Calculated properties

Calculations on the (110) surface of zinc-blende GaP (F-43m) (15.4 Å film) with PBE+D3(BJ) yield an E_vac − E_VBM of 5.33 eV. Experiment gives it an ionisation energy of 6.01 eV ((110) face).